Computed values

We ran HSE on CaPtSiGe2 (space group #107) (+2.4% biaxial strain in (110), no Poisson relaxation) and found that its calculated band gap is 0.00 eV.

When In3AlP3As (space group Amm2) (-1.2% biaxial strain in the (010) plane) is calculated with r²SCAN+D3(BJ)-ATM, the strain energy is 3.183 meV atom⁻¹ and the mean in-plane stress σ_∥ (positive = tensile) is -1.730 GPa.

We ran BLYP on Hf5Pd (space group #123) and found that its volume is 21.6 Å^3/atom.

When Ag2AlBSe4 (space group #82) is calculated with LDA (remark: doubtful), the harmonic average of the effective mass of holes over crystal directions is 0.683 m₀.

Measurements on TlInTe2 (I4/mcm) find a volume of 32.28 Å³/atom (diffraction). When TlSe-type TlInTe2 is calculated with GGA-PBEsol, the volume is 31.5 Å^3/atom.

We ran MACE-MPA-0 (machine-learned potential) on Sc2HfMn (space group #123) (remark: without LO-TO splitting) and found that its highest-frequency Γ mode without LO–TO splitting is 170 cm-1.

We ran BLYP on W4Si7Ge (space group Imm2) (remark: doubtful: it includes the strain energy of another functional's geometry) and found that its formation energy referenced to the I4/mmm phases of WSi2 and WGe2 is 11.93 meV atom⁻¹.

When Ti3RhMnCo (space group #139) is calculated with GGA-PBEsol, the volume is 13.2 Å^3/atom.

We ran r²SCAN on SrCuBr4 (space group #140) and found that its heat of formation is -1.49 eV atom⁻¹.

When CdHg3Se3Te (space group #160) is calculated with HSE, the heat of formation is -0.39 eV atom⁻¹.

We ran MACE-MPA-0 (machine-learned potential) on InBiTe2 (space group #160) and found that its softest optical mode frequency at q = 0 (negative if unstable) is 39.30 cm-1.

When InAl3P3As (space group #25) (+1.5% biaxial strain parallel to (001)) is calculated with HSE, the calculated band gap is 2.21 eV.